Computed values

Calculations on Ti2Se3 in R-3c with DFT (PBEsol) yield a B$_0$ of 89 GPa.

With MACE-MPA-0 (machine-learned potential), we obtain for intermetallic FeTl$_3$ in #136 a lowest zone-center optical phonon frequency (negative if imaginary) of 17.88 1/cm.

With DFT (PBEsol), we obtain for SrZn2Bi2 in P-3m1 a volume of 28 Å^3/atom.

With DFT (r2SCAN), we obtain for Ra2AsPH2 in Pm (remark: doubtful) an ε$_s$ of 14.

With r2SCAN+rVV10, we obtain for NiPt3Al8 in Pm-3m a volume of 16 Å^3/atom.

With PET-MAD-S 1.6+D3(BJ) (machine-learned potential), we obtain for SrMoSe4 in I41/a a shear modulus (VRH average) of 12.43 GPa, an isotropic Young's modulus in the Voigt–Reuss–Hill (VRH) scheme of 33.46 GPa, a stiffness matrix element C11 of 55.82 GPa, a stiffness matrix element C12 of 28.17 GPa, a stiffness matrix element C13 of 27.13 GPa and a stiffness matrix element C33 of 48.80 GPa.

As measured, unstrained CdSe (P63mc) has a volume of 28.05 Å³/atom (diffraction). Calculations on sphalerite-type CdSe (-1.5% uniaxial strain along [110]) with PBE0 yield a volume of 29 Å^3/atom.

Calculations on intermetallic TiCu$_3$ in #59 (-2% uniaxial strain along [010]) with DFT (r2SCAN) yield a lowest zone-center optical phonon frequency (negative if imaginary) of 113.6 1/cm.